Calculated properties

zinc-blende MgTe, +0.8% biaxial strain in the (001) plane / DFT (LDA) / calculated lowest direct band-gap energy E_dir: 2.345 eV [experiment: unstrained MgTe (F-43m): band gap 3.6 eV]
ScKF4 (P4/mmm) / DFT-r2SCAN / static εr: 13